CoTaWO6 [P42nm]
functional: HSE06 hybrid DFT
calculated smallest valence-to-conduction band separation at the same k-point: 1.65 eV

MnVO5P [P-1]
functional: HSE06 hybrid DFT
calculated smallest valence-to-conduction band separation at the same k-point: 3.15 eV

Ba8H2As4O [I4/mmm]
functional: HSE06 hybrid DFT
calculated smallest valence-to-conduction band separation at the same k-point: 1.22 eV
calculated fundamental gap including spin–orbit effects: 1.14 eV

InZnLaS3 [Pnma]
functional: HSE06 hybrid DFT
calculated smallest valence-to-conduction band separation at the same k-point: 1.77 eV
calculated fundamental gap including spin–orbit effects: 1.77 eV

AlMnF5 [Cmcm]
functional: GW (G₀W₀@r2SCAN)
calculated smallest valence-to-conduction band separation at the same k-point: 8.64 eV
calculated fundamental gap including spin–orbit effects: 8.64 eV
quasiparticle renormalization factor Z at the VBM: 0.80
Z factor at the conduction band edge: 0.85

NpB12H12 [P1]
functional: HSE06 hybrid DFT
calculated smallest valence-to-conduction band separation at the same k-point: 1.69 eV

Pt2Fe2O7 [Fd-3m]
functional: HSE06 hybrid DFT
calculated smallest valence-to-conduction band separation at the same k-point: 2.71 eV
calculated fundamental gap including spin–orbit effects: 2.60 eV

M-TaTbO4
functional: HSE06 hybrid DFT
remark: 4f levels left out
calculated smallest valence-to-conduction band separation at the same k-point: 5.91 eV
calculated fundamental gap including spin–orbit effects: 5.70 eV
calculated smallest direct gap including spin–orbit coupling (SOC): 5.87 eV
observed: band gap = 4.0 eV (optical transmittance)

TiCuNaSe3 [P21/m]
functional: HSE06 hybrid DFT
calculated smallest valence-to-conduction band separation at the same k-point: 0.73 eV
calculated fundamental gap including spin–orbit effects: 0.62 eV
calculated smallest direct gap including spin–orbit coupling (SOC): 0.70 eV

IrI3 [R-3]
functional: HSE06 hybrid DFT
calculated smallest valence-to-conduction band separation at the same k-point: 2.44 eV
calculated fundamental gap including spin–orbit effects: 2.19 eV
calculated smallest direct gap including spin–orbit coupling (SOC): 2.26 eV
observed: IrI3 (C2/m): band gap = 1.49 eV (powder, 295 K, diffuse reflectance)

UScBa3S6 [R-3c]
functional: HSE06 hybrid DFT
calculated smallest valence-to-conduction band separation at the same k-point: 0.75 eV

defect chalcopyrite Ga2MgSe4
functional: HSE06 hybrid DFT
calculated smallest valence-to-conduction band separation at the same k-point: 2.97 eV
calculated fundamental gap including spin–orbit effects: 2.83 eV
calculated smallest direct gap including spin–orbit coupling (SOC): 2.83 eV
observed: band gap = 2.96 eV (defect chalcopyrite-like, tetragonal, powder, 300 K, UV-Vis-NIR diffuse reflectance)

C21H14N2OS [P-1]
functional: HSE06 hybrid DFT
calculated smallest valence-to-conduction band separation at the same k-point: 3.63 eV
calculated fundamental gap including spin–orbit effects: 3.59 eV

CH4LaNaO7P2 [P21/c]
functional: HSE06 hybrid DFT
calculated smallest valence-to-conduction band separation at the same k-point: 7.05 eV
calculated fundamental gap including spin–orbit effects: 7.02 eV

KTlHgF6 [P312]
functional: HSE06 hybrid DFT
calculated smallest valence-to-conduction band separation at the same k-point: 4.30 eV
calculated fundamental gap including spin–orbit effects: 4.04 eV
calculated smallest direct gap including spin–orbit coupling (SOC): 4.15 eV

WPr2N4 [Fddd]
functional: HSE06 hybrid DFT
remark: 4f levels left out
calculated smallest valence-to-conduction band separation at the same k-point: 2.33 eV
calculated fundamental gap including spin–orbit effects: 2.15 eV
calculated smallest direct gap including spin–orbit coupling (SOC): 2.30 eV

scolecite (CaAl2Si3O10·3H2O)
functional: HSE06 hybrid DFT
calculated smallest valence-to-conduction band separation at the same k-point: 6.93 eV
calculated fundamental gap including spin–orbit effects: 6.93 eV

Ca4SbAsBr2 [P2/m]
functional: HSE06 hybrid DFT
calculated smallest valence-to-conduction band separation at the same k-point: 1.63 eV
calculated fundamental gap including spin–orbit effects: 1.54 eV
calculated smallest direct gap including spin–orbit coupling (SOC): 1.54 eV

EuLa2H8 [Immm]
functional: HSE06 hybrid DFT
calculated smallest valence-to-conduction band separation at the same k-point: 1.21 eV

orthorhombic CrLi3F6
functional: r2SCAN+U
calculated smallest valence-to-conduction band separation at the same k-point: 4.27 eV

NaWF6 [C2/m]
functional: HSE06 hybrid DFT
calculated smallest valence-to-conduction band separation at the same k-point: 2.15 eV

ReLaBaN4 [P21/m]
functional: HSE06 hybrid DFT
calculated smallest valence-to-conduction band separation at the same k-point: 3.28 eV
calculated fundamental gap including spin–orbit effects: 3.26 eV
calculated smallest direct gap including spin–orbit coupling (SOC): 3.28 eV

CuTlRbBr6 [P1]
functional: r2SCAN+rVV10
calculated smallest valence-to-conduction band separation at the same k-point: 0.94 eV
calculated fundamental gap including spin–orbit effects: 0.84 eV

C9H10Br2O [P-1]
functional: HSE06 hybrid DFT
calculated smallest valence-to-conduction band separation at the same k-point: 4.10 eV
calculated fundamental gap including spin–orbit effects: 4.02 eV

LaHI2 [R3m]
functional: HSE06 hybrid DFT
calculated smallest valence-to-conduction band separation at the same k-point: 4.01 eV
calculated fundamental gap including spin–orbit effects: 3.85 eV
calculated smallest direct gap including spin–orbit coupling (SOC): 3.85 eV

PtMnCa2O6 [C2/m]
functional: HSE06 hybrid DFT
calculated smallest valence-to-conduction band separation at the same k-point: 1.61 eV
calculated fundamental gap including spin–orbit effects: 1.51 eV

EuNaPS4 [P21/m]
functional: HSE06 hybrid DFT
calculated smallest valence-to-conduction band separation at the same k-point: 2.11 eV

Sr6CdZrB6O18 [R-3]
functional: HSE06 hybrid DFT
calculated smallest valence-to-conduction band separation at the same k-point: 5.99 eV
calculated fundamental gap including spin–orbit effects: 5.91 eV

UAg2Sb2S6 [C2/m]
functional: HSE06 hybrid DFT
calculated smallest valence-to-conduction band separation at the same k-point: 1.69 eV

NpInCsBr6 [P312]
functional: r2SCAN+U
calculated smallest valence-to-conduction band separation at the same k-point: 1.20 eV
calculated fundamental gap including spin–orbit effects: 1.11 eV

MgBr2 [P-3m1]
functional: HSE06 hybrid DFT
calculated smallest valence-to-conduction band separation at the same k-point: 5.58 eV
calculated fundamental gap including spin–orbit effects: 5.43 eV
calculated smallest direct gap including spin–orbit coupling (SOC): 5.43 eV
observed: band gap = 8.2 eV

CeAsO4Br [C2/m]
functional: HSE06 hybrid DFT
calculated smallest valence-to-conduction band separation at the same k-point: 1.50 eV
calculated fundamental gap including spin–orbit effects: 1.38 eV
calculated smallest direct gap including spin–orbit coupling (SOC): 1.40 eV